Formula & Space group & Case & Theory & Remark & Result & measured \\
\hline
AgW & Pmma & - & DFT-r2SCAN & - & mass density 14.78 g cm⁻³; ⟨dNN⟩ 2.690 Å; cell length a 4.605 Å; b-axis lattice constant 2.720 Å; c-axis length 5.232 Å; average W-site bond length (12 nearest neighbors) 2.862 Å & - \\
ZnCd2STe2 & Imm2 & biaxially strained by -2% in the (001) plane & PET-OMat-S+D3(BJ) (machine-learned potential) & - & V/N 28.7 Å³ per atom & - \\
ZrLu2N2S2 & P-6m2 & - & vdW-DF-cx & - & calculated lowest direct band-gap energy E_dir 1.058 eV & - \\
silver(I) nitrate (AgNO3) & R-3c & - & DFT-r2SCAN & - & mass density 6.079 g cm⁻³; ⟨dNN⟩ 1.902 Å; cell length a 5.096 Å; c-axis length 12.38 Å; average N-site bond length (6 nearest neighbors) 1.849 Å & AgNO3 (Pbca): density = 4.35 g/cm³ (298 K) \\
AlYN2 & C2/m & - & PET-OMAD-S (machine-learned potential) & - & ΔHf -1.43 eV per atom & - \\
In2CaSbP & P6_3mc & - & MACE-MPA-0 (machine-learned potential) & - & bulk modulus K 41 GPa & - \\
Zr2Ba3Te7 & I4/mmm & - & DFT-PBEsol & - & D(E) averaged from about 0.4 eV below to about 0.4 eV above EF 0.224 states/eV per atom & - \\
ordered W0.5Mo0.5S2 & - & ultrathin sheet, +0.5% equibiaxial in-plane strain & DFT-HSE06 & - & ionization potential 6.27 eV & - \\
ordered In0.5Ga0.5P0.5As0.5 & Pmm2 & - & DFT-PBE & doubtful: the gap is so narrow that the bands may be crossed or inverted & calculated band gap 0.08 eV & - \\
InGa3AlAs5 & C2 & C2 order with 50% unlike pairs & PBE+D3 & - & electron effective mass m* 0.04 m0 & - \\
Cd6Se5Te & P3m1 & - & DFT-PBE & - & ΔHf -0.59 eV per atom & - \\
AsNbO4 & P-1 & - & DFT-PBEsol & - & static dielectric constant ε0 22.3 & - \\
rock-salt hafnium mononitride & - & - & DFT (LDA) & - & ΔHf -2.15 eV per atom & formation enthalpy = -88.24 kcal/mol (cubic) \\
Ru4Ge3C & R3 & uniaxial strain ∥ [0001]: +0.5% & PET-OMat-S (machine-learned potential) & - & lowest zone-center optical phonon frequency (negative if imaginary) 104.7 cm-1 & - \\
CuGeSSe & Pm & - & rev-vdW-DF2 & - & D(E) averaged from about 0.2 eV below to about 0.2 eV above EF 0.429 states/eV per atom & - \\
bcc iron & - & - & DFT-PBE & - & D(E) averaged from about 0.2 eV below to about 0.2 eV above EF 0.964 states/eV per atom; average band velocity magnitude at EF 3.949 10⁵ m/s; spin polarization near the Fermi level 47.43 %; maximum site-projected spin moment 2.226 Bohr magnetons & ordered moment = 2.2 μB (for Fe, neutron scattering) \\
SnGe & P63mc & at 1 GPa & GFN1-xTB (tight binding) & - & V/N 27.8 Å³ per atom & - \\
L12 NiFe3 & - & - & DFT-PBEsol & - & D(E) averaged from about 0.2 eV below to about 0.2 eV above EF 1.264 states/eV per atom; spin polarization near the Fermi level -49.06 %; maximum site-projected spin moment 2.538 Bohr magnetons & - \\
CaC2 & P-1 & started as P-1 (form 1) & HSE06@PBE & - & calculated band gap 2.71 eV & - \\
nickel disilicide (NiSi2) & I4/mcm & biaxially strained by +2.4% in the (001) plane & GFN1-xTB (tight binding) & - & elastic strain energy 5.683 meV/atom; mean in-plane stress σ∥ (positive = tensile) 2.716 GPa & - \\
NaCl-type barium selenide & - & uniaxial strain ∥ [111]: +1.2% & RPBE & - & electron effective mass m* 0.42 m0 & - \\
ZnSr2N2 & I4/mmm & biaxially strained by -2% in the (100) plane & DFT-PBEsol & - & c-axis length 12.46 Å; mass density 4.931 g cm⁻³; ⟨dNN⟩ 2.070 Å; minimum first-shell distance around Zn 1.808 Å; longest Zn–neighbour distance in the first coordination sphere 1.808 Å; strain component in the direction normal to (100) 1.227 % & unstrained ZnSr2N2 (I4/mmm): a = 3.857, c = 12.935 Å (diffraction) \\
ordered HgS0.75Se0.25 & C2/m & - & SevenNet-l3i5 (machine-learned potential) & - & VRH shear modulus G 14.77 GPa; aggregate Young's modulus Y (VRH) 41.19 GPa; polycrystalline Poisson's ratio ν (Hill average) 0.395; vL (polycrystal) 3.063 km s⁻¹; vt (polycrystal) 1.278 km s⁻¹; elastic Debye temperature θD 152.6 K & - \\
ordered Ge0.25Si0.75O2 & R3m & - & HSE06@PBE & - & calculated band gap 6.66 eV & - \\